Calculated properties

Compound	Space group	Theory	Remark	Debye temperature from elastic constants [K]	experimental value
HgMgS$_4$Zn$_2$	P3m1	PBE	-	265.9	-
L12 FePt$_3$	-	PBEsol	not the ground state	317.8	-
LaPtSb	P-6m2	PBE	-	187.0	-
GaAlBN3	C2221	MACE-MPA-0 (machine-learned potential)	-	842.5	-
ordered Si$_{0.5}$Ge$_{0.5}$	Pmma	GFN1-xTB (tight binding)	-	383.1	-
o-HfO$_2$	Pca2$_1$	PBEsol	-	489.7	HfO2 (P21/c): Debye temperature 484 K (polycrystal, from elastic constants, from sonic-resonance elastic moduli)
Hg$_2$Te$_3$Zn	C2	PBE	-	125.3	-
Fe$_3$Sn	Pm$\bar{3}$m	PBE	-	363.6	-